Computed values

In experiments on Se (P3121), the smallest direct gap is 1.95 eV (at an unstated temperature). trigonal Se (#152) was studied in hybrid DFT (HSE06), where its theoretical minimum direct band gap equals 1.189 eV.

SnSiO4 (Pmn21) (+0.75% biaxial strain in the (100) plane) was studied in HSE06@PBE, where its theoretical minimum direct band gap equals 3.763 eV.

In experiments on C (diamond, Fd-3m), the smallest direct gap is 7.12 eV (onset of direct absorption, natural diamond, optical absorption). C (P43212) was studied in PBE0@PBE, where its theoretical minimum direct band gap equals 7.638 eV.

AlBN2 (P3m1) (at 5 GPa) was studied in GW (G0W0 from PBE), where its theoretical minimum direct band gap equals 6.515 eV.

orthorhombic ordered ZnS0.6Se0.2Te0.2 (#44) (-1.5% (001) biaxial strain, out-of-plane dimension fixed) was studied in hybrid DFT (HSE06), where its theoretical minimum direct band gap equals 2.268 eV.

Experiment gives BN (hexagonal (h-BN), P63/mmc) a smallest direct gap of 6.45 eV (film, doped, 300 K, photocurrent excitation spectroscopy). Within LDA (VWN), hexagonal BN (#187) (-0.5% axial strain in the [11-20] direction) is found to have a theoretical minimum direct band gap of 4.284 eV.

As measured, Lu2Si2O7 (C2/m) has an optical gap of 7.15 eV (10 K, exciton peak in synchrotron VUV luminescence excitation). Within HSE06@PBE, β-Lu2Si2O7 is found to have a theoretical minimum direct band gap of 6.636 eV.

Experimentally, Ga4PAs3 (alloy, F-43m) has a band gap of 1.72 eV (film, photoluminescence). Ga4PAs3 (Cm) was studied in hybrid DFT (HSE06), where its theoretical minimum direct band gap equals 1.575 eV.